DFT results

Within LDA, Al3As2Sb (Cm) (remark: doubtful) is found to have a directionally averaged hole effective mass (harmonic mean) of 0.227 m_e. Within PBEsol, rock salt scandium nitride is found to have a compression modulus of 215 GPa. Measurements on ScN (Fm-3m) find a bulk modulus of 221 GPa (powder, synchrotron XRD in a diamond anvil cell to 53.9 GPa). Within r2SCAN+rVV10, TiTaSi2 (P-6m2) is found to have a density of states N(E) averaged over approximately E_F ± 0.2 eV of 0.407 states/eV per atom and a Fermi velocity averaged over the Fermi surface of 7.041 10⁵ m/s. Within PBE+D3(BJ), W2S3Se (P-3m1) (-1.2% biaxial strain in the (0001) plane) is found to have an energy relative to the unstrained structure of 4.715 meV per atom and an avg. in-plane stress (+ = tension) of -3.572 GPa. Within PBE+D3, GeSSe (P3m1) (-0.8% biaxial strain in the (0001) plane) is found to have a lowest q = 0 optical phonon frequency ν_opt (minus sign if imaginary) of 126.9 1/cm. V6Cu2CO (P4/mmm) (+3% biaxial strain in the (001) plane) was studied in PBE (remark: doubtful), where its energy relative to the unstrained structure equals 21.72 meV per atom. HfZr2TiSi4 (Pm) (+2% uniaxial strain along [001], other dimensions held) was studied in PBE, where its mean nearest-neighbour distance equals 2.589 angstrom, its distance from hafnium to the closest atom in its first coordination shell equals 2.701 angstrom and its maximum first-shell Hf–neighbour separation r_max equals 2.920 angstrom. W5Mo3 (P2) (at 12 GPa) was studied in r²SCAN, where its lattice parameter a equals 2.705 angstrom, its b-axis lattice constant equals 8.861 angstrom, its c equals 5.184 angstrom, its calculated density equals 16.38 g/cm^3, its mean nearest-neighbour distance equals 2.704 angstrom and its distance from molybdenum to the closest atom in its first coordination shell equals 2.703 angstrom. carbon (Fd-3m) was studied in GW (G₀W₀@PBE), where its calculated minimum direct energy gap equals 7.444 eV. When it is measured, the smallest direct gap is 7.3 eV (diamond, 298 K). Hg2BiCl (R3m) was studied in PBE (remark: doubtful), where its Fermi velocity averaged over the Fermi surface equals 3.177 10⁵ m/s. Within PET-OMat-S (machine-learned potential), TiCr3N4 (Pm-3m) (remark: not the ground state) is found to have a longitudinal sound speed in the polycrystalline material of 8.255 km s⁻¹, a transverse elastic wave velocity in the polycrystal of 4.417 km s⁻¹ and a Debye temperature Θ_D from the average sound velocity of 706.4 K. SbInNi2O6 (R3) was studied in PET-OMat-S (machine-learned potential) (remark: not the ground state), where its V/N equals 11.5 Å³ per atom. Within r2SCAN+D3(BJ), W2MoReS8 (P-6m2) (at 0.5 GPa) is found to have a density of states N(E) averaged over approximately E_F ± 0.4 eV of 0.285 states/eV per atom. coesite (SiO2) (C2/c) was studied in AM05, where its calculated minimum direct energy gap equals 5.952 eV. As measured, SiO2 (P42/mnm) has an optical gap of 8.75 eV (single crystal, 290 K, optical absorption threshold). Within PBEsol, Cs2Rb2Cl3Br (P4mm) is found to have an average high-frequency dielectric constant of 2.769. Within PET-OMat-S (machine-learned potential), Ti4MoN5 (R-3m) (+2% biaxial strain in the (0001) plane, other dimensions held) is found to have an energy relative to the unstrained structure of 14.31 meV per atom and an avg. in-plane stress (+ = tension) of 11.26 GPa. Rb2KInF6 (Fm-3m) (+2.4% biaxial strain in the (001) plane) was studied in r²SCAN, where its conduction-band effective mass equals 0.56 m_e. Within PBE+D3(BJ), W3ReSe8 (Pmm2) is found to have a V/N of 19.8 Å³ per atom. Within PBE, Ta5Ni4Si4 (I4/m) is found to have a net spin moment of 0.00 μ_B/atom. Within LAK, MnCoSn2 (Fm-3m) (remark: not the ground state) is found to have a density of states N(E) averaged over approximately E_F ± 0.2 eV of 1.035 states/eV per atom, a Fermi velocity averaged over the Fermi surface of 2.678 10⁵ m/s, a spin polarization near the Fermi level of -57.40 % and a largest on-site spin moment of 3.520 μ_B. Within PBEsol, AgIn2N (P4/mmm) is found to have a formation energy per atom of 0.71 eV atom⁻¹. Within LDA, β-gallium(II) sulfide (P6_3/mmc) (started as P63/mmc) is found to have a calculated band gap E_g of 1.48 eV. As measured, it has a band gap of 2.5 eV. Within PET-OMat-S (machine-learned potential), FeTaO2Te2 (P2/m) is found to have a Debye temperature Θ_D from the average sound velocity of 254.7 K. Within LAK, WC-type vanadium nitride is found to have a V/N of 8.7 Å³ per atom. When VN (Fm-3m) is measured, the volume is 8.79 Å³/atom (diffraction).